DFT results

| formula | symmetry | system | functional | remark | result | lab value |
|---|---|---|---|---|---|---|
| CoO<sub>2</sub> | - | sheet, 180°-twisted bilayer, O-on-O stacking | rev-vdW-DF2 | - | vacuum work function 7.94 eV | - |
| WSSe | - | sheet, two stacked monolayers, same orientation, sulfur over hollow sites | HSE | doubtful | ionisation energy 4.68 eV | - |
| WSTe | - | sheet, two layers, turned 180°, S over W | PET-OMAD-S+D3(BJ) (machine-learned potential) | - | interlayer binding energy E<sub>b</sub> of the two sheets 1.064 J/m² | - |
| Ba<sub>2</sub>ZrTiO<sub>6</sub> | P4/mmm, No. 123 | periodic 1/1 multilayer | GLLB-SC | - | theoretical bandgap 3.85 eV | Ba2ZrTiO6 (alloy, Pm-3m): band gap = 3.3 eV (diffuse reflectance) |
| Sr<sub>2</sub>ZrSnO<sub>6</sub> | P4/mmm, No. 123 | - | MACE-MPA-0 (machine-learned potential) | - | heat of formation -2.85 eV/atom | - |
| face-centered cubic Rh | - | - | AM05 | - | electronic density of states near the Fermi level (within about 0.4 eV) 1.334 states/eV per atom | - |
| CoBr<sub>2</sub> | - | sheet, bilayer, parallel stacking, Br over Co | LDA (VWN) | - | max. atomic spin moment m<sub>s</sub> 2.405 μ_B | - |
| B<sub>2</sub>CTe | - | sheet, bilayer, 180° twist, B on top of Te | GGA-PBEsol | doubtful | vacuum work function 2.87 eV | - |
| C | - | sheet, two layers, parallel, C over C | rVV10 | - | interlayer binding energy E<sub>b</sub> of the two sheets 0.310 J/m² | - |
| MnCoAs<sub>2</sub>P<sub>2</sub> | P2, No. 3 | periodic 2/2 multilayer | GGA-PBEsol | - | electronic density of states near the Fermi level (within about 0.4 eV) 0.412 states/eV per atom; near-E<sub>F</sub> spin polarization -36.23 %; max. atomic spin moment m<sub>s</sub> 0.613 μ_B | - |
| CoPtPdNi | Pmmm, No. 47 | - | DFT-LDA | - | electronic density of states near the Fermi level (within about 0.4 eV) 1.499 states/eV per atom; near-E<sub>F</sub> spin polarization -57.30 %; max. atomic spin moment m<sub>s</sub> 1.919 μ_B | - |
| Ba4BiSb | P4/mmm | 2 + 2 superlattice | GGA-PBEsol | - | heat of formation -0.87 eV/atom | - |
| Li<sub>4</sub>TeSeO<sub>6</sub> | P1, No. 1 | periodic 1/1 multilayer | SevenNet-0 (machine-learned potential) | - | heat of formation -1.59 eV/atom | - |
| SnSiGe | Pmna, No. 53 | periodic 2/2 multilayer | GGA-PBE | - | average bond length from Ge to its 4 closest atoms 2.546 angstrom | - |
| AlInB<sub>2</sub>Sb<sub>4</sub> | P-4m2, No. 115 | periodic 2/2 multilayer | HSE | - | theoretical bandgap 0.00 eV | - |
| HfSeTe | - | sheet, bilayer, 180° twist, Te on top of Hf | DFT-LDA | - | electronic density of states near the Fermi level (within about 0.2 eV) 0.219 states/eV per atom | - |